Calculated properties

compound, space group, case, method, result, expt.
C6Al2Cl10N2S4, P-1, pressure: 0.5 GPa, HSE06+D3, cell parameter a 7.030 Å; lattice constant b 7.212 Å; c lattice constant 11.34 Å; crystal density 2.010 g/cm3; mean nearest-neighbour distance 1.756 Å; minimum first-shell coordination distance d_min of Cl 1.676 Å, "C6Al2Cl10N2S4 (P-1): a = 7.202, b = 7.229, c = 11.284 Å (293 K, X-ray diffraction, on the paper's own axes)"
B3 MgTe, -, pressure: 3 GPa, HSE06 hybrid DFT, cell parameter a 6.310 Å; crystal density 4.016 g/cm3; mean nearest-neighbour distance 2.732 Å; minimum first-shell coordination distance d_min of Te 2.732 Å; longest Te bond length in the first coordination shell 2.732 Å; volume change -6.729 %, "MgTe (phase not stated) at ambient pressure: density = 3.86 g/cm³; MgTe (zincblende, F-43m) at ambient pressure: a = 6.42 Å"
Gd4NiIn6Ga6, Im-3m, -, PBE+U, cell parameter a 9.064 Å, -
ZrPtSe3Te, Cm, pressure: 1.5 GPa, r2SCAN+rVV10, cell parameter a 13.95 Å; lattice constant b 3.728 Å; c lattice constant 6.252 Å; crystal density 7.382 g/cm3; mean nearest-neighbour distance 2.579 Å, -
Ti4CN3, Cmmm, -, r2SCAN meta-GGA, cell parameter a 6.028 Å; lattice constant b 8.531 Å; c lattice constant 3.011 Å; crystal density 5.266 g/cm3; mean nearest-neighbour distance 2.121 Å, -
Sc3As2Se, P-3m1, -, r2SCAN meta-GGA, cell parameter a 3.875 Å; c lattice constant 9.506 Å; crystal density 4.885 g/cm3; mean nearest-neighbour distance 2.710 Å; minimum first-shell coordination distance d_min of Sc 2.677 Å; longest Sc bond length in the first coordination shell 2.812 Å, -
CoPt4Ni3Si4, Pm, -3% equibiaxial strain in (001), r2SCAN meta-GGA, cell parameter a 5.705 Å; lattice constant b 3.566 Å; c lattice constant 7.288 Å; crystal density 12.63 g/cm3; mean nearest-neighbour distance 2.317 Å; minimum first-shell coordination distance d_min of Ni 2.224 Å, -
ScZn3AlO6, R3m, -, DFT (PBEsol), cell parameter a 3.213 Å; c lattice constant 41.14 Å; crystal density 4.930 g/cm3; mean nearest-neighbour distance 1.943 Å, -
Ca2BiInS5, Cmc2_1, pressure: 4 GPa, HSE06 hybrid DFT, cell parameter a 3.895 Å; lattice constant b 16.94 Å; c lattice constant 11.98 Å; crystal density 4.742 g/cm3; mean nearest-neighbour distance 2.602 Å; minimum first-shell coordination distance d_min of S 2.371 Å, -
MgCd4Se5, I-4, -, DFT (PBEsol), cell parameter a 9.579 Å; c lattice constant 6.058 Å; crystal density 5.191 g/cm3; mean nearest-neighbour distance 2.603 Å, -
Sc2TeSe, R3m, "R3m ordering, 40% unlike pairs", r2SCAN meta-GGA, cell parameter a 3.903 Å; c lattice constant 20.70 Å; crystal density 5.407 g/cm3; mean nearest-neighbour distance 2.765 Å, -
MnTe, P6_3/mmc, +2% equibiaxial strain in (0001), DFT (PBEsol), cell parameter a 4.069 Å; c lattice constant 6.132 Å; crystal density 6.894 g/cm3; mean nearest-neighbour distance 2.805 Å; minimum first-shell coordination distance d_min of Te 2.805 Å; longest Te bond length in the first coordination shell 2.805 Å, "unstrained MnTe (NiAs type, P63/mmc): a = 4.158 Å; unstrained MnTe (hexagonal, P63/mmc): density = 6.2 g/cm³"